We ran r²SCAN on Cd3SnSe2Te2 [Fmm2] (remark: without LO-TO splitting) and found that its highest optical phonon frequency at Γ is 141 cm⁻¹.

We ran r2SCAN+D3(BJ) on BrCa4ClH6 [C2/m, #12] ((010) in-plane biaxial strain of +0.75%) and found that its wavenumber of the lowest-lying optical phonon at the Brillouin zone centre (negative if imaginary) is 101.0 cm⁻¹, its average high-frequency dielectric constant is 4.297 and its zero-frequency electronic refractive index (directional average) is 2.073.

When Y3AuAg2 [P-3m1] is calculated with PET-OMAD-S (machine-learned potential), the bulk modulus B is 75 GPa.

When HgMoO4 [C2/c] is calculated with r²SCAN, the length of lattice vector b is 6.136 angstrom, the lattice constant c is 5.139 angstrom, the ρ_calc is 7.241 g/cm^3, the mean distance to the closest neighbouring atom is 1.845 angstrom, the cell angle beta (conventional cell) is 111.6 degrees and the distance from oxygen to the closest atom in its first coordination shell is 1.721 angstrom. As measured, it has a = 11.282, b = 6.055, c = 5.154 Å (structure determination, on the paper's own axes).

We ran PET-MAD-S 1.6 (machine-learned potential) on Hf5Zn [P-62m] and found that its second-order elastic constant C44 is 43.21 GPa, its ν_VRH is 0.297, its longitudinal sound velocity vl (polycrystalline) is 3.418 km s⁻¹, its transverse acoustic velocity vT in polycrystalline form is 1.837 km s⁻¹ and its elastic Debye temperature θD is 221.5 K.

When GaGeSb2 [R-3m] is calculated with r²SCAN, the mean atomic volume is 23.9 A^3/atom.

When RhTi2 [Fd-3m, #227] is calculated with rSCAN, the enthalpy of formation is -0.02 eV/atom.

When BaCoMnP2 [I-4m2, #119] is calculated with rev-vdW-DF2, the density of states within about 0.4 eV of the Fermi energy is 0.632 states/eV per atom.

When Cd4SSeTe2 [Amm2, #38] is calculated with PET-OMAD-S (machine-learned potential), the mean atomic volume is 30.1 A^3/atom.

We ran RPA@r2SCAN on C5SiV4W2 [P3m1, #156] and found that its enthalpy of formation is -0.14 eV/atom.

We ran LDA on H2PdRb2 [I4/mmm, #139] and found that its effective mass of electrons is 0.29 mₑ.

When Se4Sr5Te [Immm, #71] (+3.6% uniaxial deformation along [001], cell otherwise fixed) is calculated with PBEsol, the computed lowest direct bandgap is 1.954 eV.

When Pd3Au3Cu3In2Sn [P-1] is calculated with PBEsol, the density of states within about 0.4 eV of the Fermi energy is 0.375 states/eV per atom, the shear modulus (VRH average) is 32.17 GPa, the Hill Young's modulus EH is 90.16 GPa, the highest Γ-point phonon frequency of the simulation cell is 198.3 cm⁻¹, the mixing enthalpy with respect to Pmmm PdAuCuIn and Pmmm PdAuCuSn is -0.400 meV atom⁻¹ and the ν_VRH is 0.402.

When Al3AsInP3 [Pmm2, #25] (same cell size and shape as GaAl3P3As) is calculated with HSE06, the computed band gap Eg is 1.95 eV.

When AgAuF6 [R-3, #148] is calculated with r²SCAN, the enthalpy of formation is -1.20 eV/atom.

We ran PBEsol+SOC on CdNi6Ti [P4/mmm, #123] and found that its density of states within about 0.2 eV of the Fermi energy is 1.048 states/eV per atom, its highest spin moment of any atom is 0.241 Bohr magnetons and its maximum absolute site-resolved orbital moment m_orb is 0.026 Bohr magnetons.

We ran PBEsol on InRu2Zr [Fm-3m, #225] and found that its second-order elastic constant C44 is 91.66 GPa, its unscreened plasma energy averaged over polarisation directions is 4.225 eV, its directionally averaged resistivity–mean free path product is 9.793 10⁻¹⁶ Ω m², its ν_VRH is 0.324, its longitudinal sound velocity vl (polycrystalline) is 5.392 km s⁻¹ and its transverse acoustic velocity vT in polycrystalline form is 2.749 km s⁻¹.

When T′-La2O4Pd [I4/mmm, #139] is calculated with vdW-DF2, the enthalpy of formation is -2.91 eV/atom.

We ran PBEsol on Au2CsO4Rb [Amm2, #38] (pressure: 2 GPa) (remark: without LO-TO splitting) and found that its highest optical phonon frequency at Γ is 611 cm⁻¹.

When PbSe2Sr [R-3m, #166] is calculated with optB88-vdW, the enthalpy of formation is -1.50 eV/atom.

We ran HSE06 on Be2SSe [P-4m2, #115] (pressure: 4 GPa) and found that its computed band gap Eg is 3.29 eV.

When C2S [Fddd, #70] is calculated with PBE0+SOC, the elastic Debye temperature θD is 560.3 K.

When LuMn2Sb2 [P-3m1, #164] is calculated with PBEsol, the total magnetic moment per atom is 0.00 μB per atom.

When strontium dioxide [Cmcm, #63] (same cell size and shape as CaO2) is calculated with LDA, the computed band gap Eg is 2.48 eV.